| Formula | Symmetry | System | Theory | Remark | Result | observed |
|---|---|---|---|---|---|---|
| aluminium antimonide | F-43m | - | PBEsol | doubtful | average electronic part of the relative permittivity 12.36; n∞ (orientational average) 3.516 | electronic permittivity = 10.24 (cubic), refractive index = 3.1 (at 10000 nm, 300 K, transmission and reflectance) |
| zinc-blende GaP | F-43m | - | PBE | - | average electronic part of the relative permittivity 10.63; n∞ (orientational average) 3.260; birefringence (ne − no) 0.000 | electronic permittivity = 8.8 (cubic), refractive index = 3.2 (sphalerite) |
| CuAu-ordered Ga2PAs | P-4m2 | (100) biaxial strain, ε = -1% | PBE | doubtful | average electronic part of the relative permittivity 12.44 | - |
| caesium lead chloride | R3m | - | PBEsol | doubtful | average electronic part of the relative permittivity 4.246; n∞ (orientational average) 2.061 | - |
| rock-salt lithium hydride | - | - | PBEsol | - | average electronic part of the relative permittivity 4.696; n∞ (orientational average) 2.167; birefringence (ne − no) 0.000 | electronic permittivity = 3.6 (table mostly at 300 K), refractive index = 1.9847 (at 589.2 nm, 298 K, prism refraction) |
| zirconium disulphide | P42/nmc | - | PBE | doubtful | average electronic part of the relative permittivity 14.12; n∞ (orientational average) 3.758 | ZrS2 (P-3m1): electronic permittivity = 9.23 (in the basal plane, infrared reflectivity), refractive index = 3.14 (in the basal plane) |
| lanthanum oxyselenide | P-3m1 | - | LDA | - | average electronic part of the relative permittivity 5.727; n∞ (orientational average) 2.393; birefringence (ne − no) 0.019 | - |
| PbHfMoO6 | F-43m | - | PBE | - | average electronic part of the relative permittivity 7.141 | - |
| stishovite (silicon(IV) oxide) | - | - | LDA | - | average electronic part of the relative permittivity 3.457; n∞ (orientational average) 1.859; birefringence (ne − no) 0.045 | refractive index = 1.8 (stishovite, at 589 nm, mineral, anisotropic), size of the birefringence = 0.027 (stishovite, at 589 nm); SiO2 (phase not stated): electronic permittivity = 2.37 |
| LuOBiS2 | P4/nmm | at the lattice parameters of LaOBiS2 | PBE+D3(BJ) | doubtful | average electronic part of the relative permittivity 13.07; n∞ (orientational average) 3.616 | - |
| zinc-blende cadmium(II) sulfide | F-43m | - | PBE | doubtful | average electronic part of the relative permittivity 6.328 | electronic permittivity = 5.27 (zincblende) |
| NaSbF6 | Fm-3m | - | PBEsol | - | average electronic part of the relative permittivity 1.752; n∞ (orientational average) 1.323; birefringence (ne − no) 0.000; lowest zone-center optical phonon frequency (negative if imaginary) -26.08 1/cm | - |